Simulation summary

Task: estimate the AM05 result for a neutral Cd vacancy in rhombohedral Cd$_{3}$Zn$_{4}$Se$_{7}$ (space group R3, no. 146) (42-atom cell, from the pure elements) (remark: doubtful: it includes the strain energy of another functional's geometry).
Answer: formation energy 3.10 eV

Q: What does HSE06 hybrid DFT give for Hf-site Sb in NaCl-type HfC (1 in 16)?
A: The density of electronic states g(E) within roughly 0.4 eV on either side of the Fermi level is 0.112 states/eV per atom.

Task: estimate the MACE-MPA-0 (machine-learned potential) result for monoclinic La$_{2}$Ru$_{2}$Ir$_{2}$As$_{3}$P (space group C2, no. 5) (remark: doubtful: it relaxed to a cell whose proportions differ from the given one's by over 8%).
Answer: atomic volume 18.6 Å3/atom

Task: estimate the WC result for rhombohedral LaCuO$_{3}$ (space group R$\bar{3}$c, no. 167).
Answer: density of electronic states g(E) within roughly 0.4 eV on either side of the Fermi level 0.272 states/eV per atom

Task: estimate the OFR2 result for ScZr2Al3 (space group Imma).
Answer: theoretical E$_{g}$ 0.00 eV

Q: What does HSE06 hybrid DFT give for P-site Ge (site 3 of 3) in orthorhombic ordered GaP$_{0.875}$As$_{0.125}$ (space group Fmm2, no. 42) (1 in 14)?
A: The theoretical largest spacing between adjacent energy levels near the Fermi level is 1.457 eV and the theoretical gap between the highest occupied and lowest unoccupied levels is 0.000 eV.

Task: estimate the r2SCAN meta-GGA result for the (100) surface of tetragonal CsCuBr$_{3}$ (space group I4/mmm, no. 139) (3.7 Å film).
Answer: work function 5.76 eV

Q: What does GGA-PBEsol give for cubic RuCuAl (space group F$\bar{4}$3m, no. 216)?
A: The incompressibility is 161 GPa.

Task: estimate the WC result for hexagonal Sc$_{3}$PdPt$_{2}$Sn$_{3}$ (space group P$\bar{6}$2m, no. 189) (remark: doubtful: the cell and its end members may not have kept one structure).
Answer: ΔH$_{mix}$ relative to ScPtSn (P$\bar{6}$2m) and ScPdSn (P$\bar{6}$2m) -7.484 meV atom⁻¹

Q: What does r2SCAN meta-GGA give for a neutral Pd self-interstitial in hexagonal LaYPd$_{4}$Al$_{2}$ (space group P$\bar{6}$m2, no. 187) (32-atom cell, from the pure elements)?
A: The formation energy is -0.50 eV.

Q: What does HSE12s give for tetragonal Sc$_{4}$ZrNi$_{5}$ (space group P4/mmm, no. 123)?
A: The theoretical E$_{g}$ is 0.00 eV.

Task: estimate the BEEF-vdW result for tetragonal La$_{2}$Pd$_{3}$ZnGe$_{4}$ (space group P$\bar{4}$m2, no. 115).
Answer: density of electronic states g(E) within roughly 0.4 eV on either side of the Fermi level 0.439 states/eV per atom

Q: What does HSE12s give for CdHgZn2Se4 (space group Pm)?
A: The m$_{e}$* is 0.11 m_0.

Task: estimate the GGA-PBEsol result for Bi-site Pb in triclinic MnBiNbO$_{5}$ (space group P1, no. 1) (1 in 4) (remark: doubtful).
Answer: theoretical largest spacing between adjacent energy levels near the Fermi level 0.501 eV

Task: estimate the rigid-ion Morse (force field) result for gamma-Ni$_{2}$SiO$_{4}$.
Answer: Voigt–Reuss–Hill shear modulus 109.4 GPa, polycrystalline Young's modulus (Hill) 277.7 GPa, elastic stiffness c11 329.4 GPa, elastic stiffness c12 136.6 GPa, elastic stiffness c44 119.0 GPa and VRH Poisson's ratio 0.270
Measurements on Ni2SiO4 (Fd-3m) find a shear modulus of 106 GPa (spinel, single crystal, 298 K), a C11 of 366 GPa (spinel, single crystal, 298 K), a C12 of 155 GPa (single crystal, 293 K, Brillouin spectroscopy) and a C44 of 106 GPa (spinel, single crystal, 298 K). Measurements on Ni2SiO4 (olivine, Pnma) find a Poisson's ratio of 0.29 (single crystal, 298 K, Hill average of single-crystal constants, Brillouin scattering).

Q: What does HSE06 hybrid DFT give for Co-site Mn (site 1 of 2) in cubic MgCo (space group Fd$\bar{3}$m, no. 227) (1 in 12) (remark: doubtful: the cell isn't fully relaxed)?
A: The energy of substitution is -0.15 eV.